WS2, vanadium incorporated on the W sublattice in a sheet, substitution level 1/12 by r2SCAN -> work function 5.78 eV
AlInPAs (space group No. 25), Pb incorporated on the Al sublattice (PbAl), substitution level 1/8 by LDA -> calculated widest gap near the Fermi level 0.412 eV, calculated gap between filled and empty levels 0.000 eV
Ga2NAs (space group P3m1), (11-20) surface, 5.4 Å film by PBEsol -> calculated smallest direct gap 0.969 eV
ZnFe3Na4As4 (space group No. 25) by PBE -> formation energy -0.26 eV/atom
FeCr4CuS8 (space group No. 216), P incorporated on the S sublattice (PS) (next to 3 Cr and 1 Cu), dopant: P, 6.25% by PBEsol (remark: not the ground state) -> density of states within about 0.4 eV of the Fermi level 0.561 states/eV per atom, spin polarisation near the Fermi level -1.42 %, net spin moment of the cell 27.28 μB, largest spin moment on one atom 2.783 μB
(100) t-ZrO2 surface, 8.9 Å slab by PBE -> ionization energy 5.08 eV
KYS2 (space group R-3m), (11-20) surface, 4.0 Å film by AM05 -> electron affinity 1.92 eV
(110) sphalerite-type CdTe surface, 14.0 Å slab by PBE -> mean distance to the nearest neighbour 2.825 Å, distance between the film's outermost nuclei 12.13 Å, shortest distance between two atoms 2.805 Å
Ti2NiMnO6 (space group No. 146) by PET-OMat-S (machine-learned potential) (remark: not the ground state) -> volume 10.8 Å³/atom
WHfO5 (space group No. 9) by CHGNet 0.3.0+D3(BJ) (machine-learned potential) -> bulk modulus 91 GPa
(110) zinc-blende BiGa surface, 9.0 Å slab by PBEsol -> electron affinity 4.00 eV
Al2Ga4N3P3 (space group No. 156), neutral P interstitial (P(i)), cell size N_atoms = 36 by revPBE (remark: doubtful: the moment doesn't fit the electron count, so bands are partly filled on this k-mesh) -> net spin moment of the cell 0.817 μB, largest spin moment on one atom 0.147 μB
zinc-blende CdSe by r2SCAN+D3(BJ) -> calculated band gap 1.05 eV; vs experiment: band gap = 1.7 eV (zincblende, 300 K)
1T-HfSe2 by HSE06 -> calculated band gap 0.92 eV; vs experiment: band gap = 1.13 eV (1T octahedral layered)
Sn3Si5 (space group No. 215), neutral Si vacancy (VSi) (next to 4 Si), 32-atom host supercell, Sn-rich regime by r2SCAN+rVV10 (remark: doubtful: it includes the strain energy of another functional's geometry) -> formation energy 4.16 eV
(010) TiSi surface (space group No. 65), 6.2 Å slab by PBE -> density of states within about 0.2 eV of the Fermi level 0.720 states/eV per atom
ZrK2F6 (space group No. 15) by PBEsol (remark: doubtful) -> formation energy -3.43 eV/atom
LiF (space group No. 225), O incorporated on the F sublattice (OF), substitution level 1/27 by SevenNet-0 (machine-learned potential) -> substitution energy 3.64 eV
W4Se7S (space group No. 160) by LDA -> hole mass (harmonic mean over directions) 0.835 m_e
WC-type NbN by PBEsol -> volume 10.8 Å³/atom; vs experiment: volume = 10.44 Å³/atom (diffraction)
hexagonal perovskite NiRbCl3 by PBE -> shear modulus (Hill average) 4.43 GPa, Young's modulus (Hill average) 12.17 GPa, elastic constant C11 27.13 GPa, elastic constant C12 9.61 GPa, elastic constant C13 6.54 GPa, elastic constant C33 49.76 GPa; vs experiment: C11 = 37.1 GPa (295 K, Brillouin scattering), C33 = 54.2 GPa (at room temperature, by Brillouin scattering)
ZrHf2Se6 (space group No. 12), sheet, 2-layer by rev-vdW-DF2 -> calculated smallest direct gap 0.462 eV
wurtzite AlN (space group P63mc), (10-10) surface, 10.8 Å film by PBE+rVV10L -> ionization energy 5.70 eV; vs experiment: AlN (P63mc): ionisation energy = 9.5 eV (air-exposed epitaxial film, unchanged after sputter and anneal, synchrotron ARUPS)
GeP, As substituting for Ge (site 3 of 3) in a sheet, 1 in 18 by PBEsol -> lattice constant a 3.615 Å, lattice constant b 21.17 Å, height between the outermost atoms 5.068 Å, mean distance from the doped site to its 4 nearest neighbours 2.448 Å, change in area per atom -0.003 %